Computed values

At the PBE+D3(BJ) level, α-BeBr₂ shows a cell parameter a of 5.505 Å, a lattice parameter b of 10.42 Å, a c-axis length of 5.499 Å, a volumetric mass density of 3.554 g cm⁻³ and an average distance from each atom to its closest neighbor of 2.189 Å. Experimentally, it has a = 5.569, b = 10.405, c = 5.543 Å (diffraction, on the paper's own axes) and a density of 3.465 g/cm³ (orthorhombic, 298 K).

At the PBEsol level, GaSc₄Y₃N₈ [Pmmm] (-1% axial strain in the [100] direction) shows a cell parameter a of 3.232 Å, a lattice parameter b of 6.501 Å, a c-axis length of 9.253 Å, a volumetric mass density of 5.367 g cm⁻³, an average distance from each atom to its closest neighbor of 2.260 Å and a shortest center-to-vertex distance in the N coordination polyhedron of 2.215 Å.

According to LAK, NbTaScYO₈ [P2] (-1.2% axial strain in the [001] direction) has a harmonic mean of the directional hole effective masses of 1.985 m_e.

At the PET-OMat-S (machine-learned potential) level, NbVC₂ [Imma] shows a modulus of rigidity (Hill average) of 174.9 GPa, a Young's modulus E in the Hill approximation of 435.2 GPa, an ω_max(Γ) of the simulation cell of 786.3 cm-1, an energy relative to the ordered R-3m structure of 15.55 meV per atom, a Poisson's ratio (Voigt–Reuss–Hill average) of 0.244 and an isotropic aggregate V_P of 8.746 km s⁻¹.

According to MACE-MPA-0 (machine-learned potential), half-Heusler ZnLiN has a lowest optical-branch frequency at the BZ center (negative for an imaginary mode) of 329.1 cm-1.

At the PBEsol level, Ru₄NbTa₃ [Pmmm] shows a formation energy of -0.27 eV/atom.

At the GFN1-xTB (tight binding) level, beta-Si₃N₄ (+2% axial strain in the [0001] direction) shows an elastic strain energy of 4.441 meV per atom and a uniaxial stress (tension positive) of 6.216 GPa.

At the GFN1-xTB (tight binding) level, AlB₃N₂P₂ [P3m1] shows a lowest optical-branch frequency at the BZ center (negative for an imaginary mode) of 73.35 cm-1.

According to PBE, alpha-quartz SiO2 [P3121] (+2% biaxial strain in the (11-20) plane) has a volume per atom of 13.9 Å³ per atom. In experiments on unstrained SiO2 (P3221), the volume is 12.54 Å³/atom (diffraction).

At the r²SCAN+rVV10 level, rock-salt CsF [Fm-3m] shows a m_e* of 0.59 m_e.

At the PBE level, TiZnO₃ [C2/m] (at the lattice parameters of ZnSnO₃) shows a calculated minimum vertical band gap of 2.474 eV. In the lab, unstrained TiZnO3 (R-3) shows a band gap of 3.1 eV.

According to PBE, Zn₂GaNi [P4/mmm] has a volume per atom of 14.4 Å³ per atom.

According to PBEsol+U, MnSe [R-3m] ((0001) biaxial strain, ε_∥ = +2%, ε_⊥ = 0) has a maximum spin magnetic moment on a single atom of 4.512 Bohr magnetons.

According to HSE06@PBE, Pb₈S₂Se₃Te₃ [Pmm2] (+1% axial strain in the [001] direction) has a calculated minimum vertical band gap of 0.983 eV.

At the PBEsol level, Ti₂PbSrO₆ [I4mm] (at the lattice parameters of BaSrTi₂O₆) shows an average distance from each atom to its closest neighbor of 2.045 Å and an average Pb-site bond length (12 nearest neighbors) of 2.802 Å.

At the GW (G₀W₀@PBE) level, La₂BeSb₂Te [P-6m2] (at 6 GPa) shows a calculated band gap of 0.50 eV.

At the PBE0@PBE level, NbTaLi₂O₆ [R-3] shows a calculated band gap of 5.49 eV.

At the PET-MAD-S 1.6 (machine-learned potential) level, V₃B₄ [Immm] (ε_biax = -1% in the (010) plane) shows an elastic strain energy of 3.413 meV per atom and a direction-averaged in-plane stress σ_ip (positive for tension) of -6.525 GPa.

According to rev-vdW-DF2, h-BN (-1.2% axial strain in the [11-20] direction) has an elastic strain energy of 3.479 meV per atom and a uniaxial stress (tension positive) of -10.29 GPa.

At the PBE level, Hg2NI [R3m] (at 2 GPa) shows a density of electronic states g(E) within roughly 0.2 eV on either side of the Fermi level of 0.086 states/eV per atom.

According to PBE, PbSiGe₂ [P3m1] has a density of electronic states g(E) within roughly 0.4 eV on either side of the Fermi level of 0.179 states/eV per atom.

According to B3LYP, AlGaIn₂N₄ [R3m] has a calculated minimum vertical band gap of 1.803 eV.

According to HSE06@PBE, ZnMgO₂ [I4₁/amd] (+1% axial strain along [100] at fixed cross-section) has a calculated band gap of 3.74 eV. In the lab, Mg0.5Zn0.5O (alloy) shows a band gap of 4.5 eV (film).

At the SCAN level, Y2SiWO8 [I-4] (remark: doubtful) shows a harmonic mean of the directional hole effective masses of 3.711 m_e.